Within PBEsol, a (010)-oriented NiCoFe surface in Imm2, no. 44 (5.3 Å slab) is found to have a work function of 4.76 eV.
Neutral V_Hf in a sheet of hafnium tritelluride (simulation box of 32 atoms) was studied in PBE, where its work function equals 4.92 eV.
a (010)-oriented CdMg₂O₃ surface in Immm, no. 71 (9.0 Å slab) was studied in PBE0@PBE, where its ionization potential equals 6.63 eV.
Within r2SCAN, neutral V_Al in FeSi-type AlPt (simulation box of 32 atoms) (remark: doubtful) is found to have a density of states within about 0.4 eV of the Fermi level of 0.320 states/eV per atom.
Within PBEsol, neutral V_Sn in antifluorite magnesium stannide (simulation box of 24 atoms) (remark: doubtful) is found to have a density of states within about 0.4 eV of the Fermi level of 0.229 states/eV per atom.
a (110)-oriented zinc-blende tin carbide surface (8.9 Å layer with hydrogen surface passivation) was studied in PBE, where its electron affinity equals 2.61 eV.
Within PBEsol, Hf substituting for Ti (11-fold site) in Ti in P6/mmm (5.56% Hf) is found to have a lattice constant a of 4.533 Å, a lattice constant c of 2.808 Å, a mean distance from the doped site to its 11 nearest neighbours of 2.880 Å and a change in volume per atom of 1.623 %.
a (112̄0)-oriented ordered GaP₀.₅Sb₀.₅ surface in R3m, no. 160 (8.3 Å slab) was studied in PBE, where its ionization potential equals 4.86 eV.
Within HSE06, a (110)-oriented titanium disulfide surface in I4̄2d, no. 122 (5.7 Å slab) (remark: doubtful: the cells may differ in a second way, such as a distortion that only some of them made, so their differences needn't come from the stated change) is found to have a calculated smallest direct gap of 2.000 eV.
Within rSCAN, a (112̄0)-oriented ordered Cd₀.₅Hg₀.₅Te surface in P3m1, no. 156 (11.5 Å slab) (remark: doubtful: it includes the strain energy of another functional's geometry) is found to have a surface energy of 0.17 J/m².
Within LDA, a (010)-oriented ordered Ga₀.₂₅Al₀.₇₅As surface in Cm, no. 8 (8.0 Å slab) is found to have a surface energy of 0.79 J/m².
Within LDA, the (010) surface of Ni2GeSi in Pmn21 (10.5 Å film) is found to have a work function of 4.66 eV.
Within WC, a free-standing 2D crystal of ordered PbS₀.₅Se₀.₅ (remark: doubtful) is found to have an ionization potential of 4.31 eV.
a (100)-oriented NbTiGe₂Si₂ surface in C2, no. 5 (4.3 Å slab) was studied in PBE, where its mean distance to the nearest neighbour equals 2.549 Å, its distance between the film's outermost nuclei equals 2.540 Å and its shortest distance between two atoms equals 2.461 Å.
Within r2SCAN, the (001) surface of rock-salt CaSe in Fm-3m (11.8 Å film) is found to have an electron affinity of 2.34 eV. Measurements on CaSe (Fm-3m) find an electron affinity of 2.32 eV (temperature dependence of conductivity and thermionic emission).
Within PET-OMat-S (machine-learned potential), a free-standing 2D crystal of MoWTe₂S₂ is found to have a formation energy of -0.52 eV per atom.
Within PW91, a (112̄0)-oriented Cu₂Co surface in P3̄m1, no. 164 (6.2 Å slab) is found to have a work function of 4.49 eV.
MgCu2ZnO4 in Pmmm was studied in LDA, where its formation energy equals -1.44 eV per atom.
NaLiBa5CaN2 in Amm2 was studied in r2SCAN, where its calculated band gap equals 0.00 eV.
CdHg3S4 in P-43m was studied in PBEsol, where its density equals 6.897 g/cm³, its mean distance to the nearest neighbour equals 2.537 Å, its lattice constant a equals 5.875 Å, its mean distance from Hg to its 4 nearest neighbours equals 2.549 Å and its mean distance from Cd to its 4 nearest neighbours equals 2.530 Å.
Ta3Nb2Si2C3 in Imm2 was studied in PET-MAD-S 1.6 (machine-learned potential) (remark: doubtful: the cell and its end members may not have kept one structure), where its energy of mixing from Ta3Nb2C5 and Ta3Nb2Si5 in the Immm structure equals 230.1 meV/atom.
C14 CrBe₂ was studied in MACE-MPA-0 (machine-learned potential), where its formation energy equals -0.23 eV per atom.
Within LDA, Cl_O (site 1 of 2) in potassium peroxide in P6̄2m, no. 189 (1 in every 18 substituted) is found to have a calculated widest gap near the Fermi level of 2.211 eV and a calculated gap between filled and empty levels of 0.000 eV.
Within HSEsol, tetragonal rutile tin dioxide is found to have a calculated band gap of 2.73 eV. When it is measured, the band gap is 3.5 eV (approximate).